Computed values

With hybrid DFT (HSE06), we obtain for alpha-rhombohedral B ((0001) biaxial strain, ε = +1.2%) a theoretical band gap E<sub>g</sub> of 2.32 eV. In the lab, unstrained B (phase not stated) shows a band gap of 1.55 eV (298 K).

Calculations on RhCdIn (Imma) with r²SCAN+rVV10 yield a theoretical band gap E<sub>g</sub> of 0.00 eV.

Calculations on LiBa<sub>4</sub>CuC<sub>2</sub>O<sub>10</sub> (I-42m) (uniaxial strain ∥ [100]: +1.5%) with M06-2X yield a theoretical band gap E<sub>g</sub> of 6.14 eV.

Calculations on ordered InP<sub>0.5</sub>As<sub>0.5</sub> (P2<sub>1</sub>/m) with DFT-LDA yield a theoretical band gap E<sub>g</sub> of 0.22 eV.

With DD-r²SCANH, we obtain for chalcostibite CuSbS2 (Pnma) (+3% uniaxial strain along [100], other dimensions held) a theoretical band gap E<sub>g</sub> of 1.41 eV. When CuSbS2 (Pnma) is measured, the optical gap is 1.4 eV (taken as an indirect edge, at an unstated temperature, by diffuse reflectance, on a powder).

With CAM-B3LYP, we obtain for BeTe (F-43m) a theoretical band gap E<sub>g</sub> of 5.48 eV. Experimentally, it has a band gap of 2.8 eV.

Calculations on ordered Al<sub>2</sub>Se<sub>2.5</sub>S<sub>0.5</sub> (P1) with PBE0 yield a theoretical band gap E<sub>g</sub> of 3.63 eV.

Calculations on ordered ZnS<sub>0.5</sub>Se<sub>0.5</sub> (I-42d) ((110) biaxial strain, ε = +1%) with r²SCAN-L yield a theoretical band gap E<sub>g</sub> of 1.87 eV.

With WC, we obtain for CuSc<sub>2</sub>O (R3m) ((0001) biaxial strain, ε = +1.5%) a theoretical band gap E<sub>g</sub> of 0.00 eV.

Calculations on InGa2Zn (P4/mmm) (on the lattice of InGa2Sn) with DFT (r2SCAN) yield a theoretical band gap E<sub>g</sub> of 0.00 eV.

Calculations on Cs<sub>2</sub>WO<sub>2</sub>S<sub>2</sub> (C2/c) ((001) biaxial strain, ε = -0.75%) with DD-RSH-CAM+SOC yield a theoretical band gap E<sub>g</sub> of 5.04 eV.

Calculations on Mg3ZnAl3Ge2 (P-62m) with WC yield a theoretical band gap E<sub>g</sub> of 0.00 eV.

Calculations on Mg<sub>2</sub>Cd<sub>2</sub>Se<sub>3</sub>Te (Pm) with GW (G0W0 from r²SCAN) yield a theoretical band gap E<sub>g</sub> of 2.31 eV.

Calculations on SrAu<sub>2</sub>SiSSe<sub>3</sub> (P1) with hybrid DFT (HSE06) yield a theoretical band gap E<sub>g</sub> of 2.10 eV.

With hybrid DFT (HSE06), we obtain for NbAu<sub>2</sub> (P6/mmm) (pressurized to 8 GPa) a theoretical band gap E<sub>g</sub> of 0.00 eV.

With r²SCAN0, we obtain for Ag2B2SeTe3 (C2) (+3% biaxial strain in the (001) plane) a theoretical band gap E<sub>g</sub> of 2.61 eV.

With B1WC, we obtain for Ga<sub>4</sub>CO<sub>4</sub> (I-4) (uniaxial strain ∥ [110]: +1.5%) a theoretical band gap E<sub>g</sub> of 3.33 eV.

Calculations on RaAg<sub>2</sub>Cl<sub>6</sub> (Immm) with HSEsol (remark: doubtful: it relaxed to a cell whose proportions differ from the given one's by over 8%) yield a theoretical band gap E<sub>g</sub> of 0.00 eV.

Calculations on vulcanite CuTe (Pmmn) (+4.5% biaxial strain in the (001) plane) with rVV10 yield a theoretical band gap E<sub>g</sub> of 0.00 eV.

Calculations on Ti<sub>2</sub>Ta<sub>2</sub>Cr (P-1) with hybrid DFT (HSE06) yield a theoretical band gap E<sub>g</sub> of 0.00 eV.

With hybrid DFT (HSE06), we obtain for CaZnOS (P6<sub>3</sub>mc) a theoretical band gap E<sub>g</sub> of 4.07 eV. Experimentally, it has a band gap of 3.7 eV (experimental value quoted from Sambrook et al. 2007).

Calculations on MgYScPt<sub>2</sub> (I-4m2) (under biaxial strain of +1.5% in the (001) plane, other dimensions fixed) with DFT (r2SCAN) yield a theoretical band gap E<sub>g</sub> of 0.00 eV.

Calculations on InGa<sub>3</sub>N<sub>3</sub>As (Cm) with DFT (PBEsol) yield a theoretical band gap E<sub>g</sub> of 0.00 eV.

Calculations on CsCuCdTe2 (Cmme) with DFT (r2SCAN) yield a theoretical band gap E<sub>g</sub> of 2.11 eV.

With LAK, we obtain for WN (Pm-3m) (under biaxial strain of +2% in the (001) plane, other dimensions fixed) a theoretical band gap E<sub>g</sub> of 0.00 eV.

Calculations on BaS3 (P-421m) (on the lattice of BaSe3) with hybrid DFT (HSE06) yield a theoretical band gap E<sub>g</sub> of 2.37 eV. In the lab, BaS3 (P-421m) shows a band gap of 2.51 eV (nanostructure, diffuse reflectance).

Calculations on BiAsSe<sub>3</sub> (R3m) (pressurized to 1 GPa) with sX-LDA yield a theoretical band gap E<sub>g</sub> of 0.45 eV.

With hybrid DFT (HSE06), we obtain for CaNbP (P4/nmm) (on the lattice of CaZrP) a theoretical band gap E<sub>g</sub> of 0.00 eV.

With vdW-DF-cx, we obtain for C<sub>3</sub>H<sub>12</sub>GaN (R3m) a theoretical band gap E<sub>g</sub> of 5.60 eV.

With rev-vdW-DF2, we obtain for Lu<sub>2</sub>AgSn (Fm-3m) (at the lattice parameters of Y<sub>2</sub>AgSn) a theoretical band gap E<sub>g</sub> of 0.00 eV.

With B3LYP, we obtain for ZnTlAlSe<sub>3</sub>Te (P1) ((001) biaxial strain, ε = -0.5%) a theoretical band gap E<sub>g</sub> of 1.60 eV.

Calculations on MgHgCdS<sub>3</sub> (Imm2) (at the lattice parameters of MgHgZnS<sub>3</sub>) with hybrid DFT (HSE06) yield a theoretical band gap E<sub>g</sub> of 2.24 eV.